First-principles data

Formula, Symmetry, Functional, Remark, Result, lab value
pyrite-type platinum diantimonide, -, PBE0, -, shear modulus of a randomly oriented polycrystal 81.3 GPa; isotropic Young's modulus 201 GPa; ν (polycrystalline) 0.237; second-order elastic constant C11 271 GPa; second-order elastic constant C12 55.3 GPa; second-order elastic constant C13 55.3 GPa, "C11 260 GPa (pyrite, single crystal, 298 K, ultrasonic pulse-echo), C12 68 GPa (pyrite, single crystal, 298 K, ultrasonic pulse-echo)"
Ba₆SbB₃S₁₂, P2₁/c, BLYP, it relaxed far from the starting structure, mean atomic volume 29 A^3/atom, "volume 25.59 Å³/atom (293 K, diffraction)"
2H-SnS2, P-3m1, DFT (PBE), -, formation enthalpy -0.4 eV/atom, "formation enthalpy -167 kJ/mol, or -0.577 eV/atom (298 K)"
Mg4Nb2O9, P-3c1, PBE0, -, static k value 13, "static permittivity 11 (ceramic, microwave frequency)"